At the r2SCAN level, In2CuPt2Zr3Sb [Cm, No. 8] shows a bulk modulus B of 128 GPa.

According to r²SCAN+U, perovskite MnCaO3 [Pnma, No. 62] has a bulk modulus B of 194 GPa. Experimentally, it has a bulk modulus of 154.4 GPa (orthorhombic perovskite, powder, energy-dispersive XRD under pressure).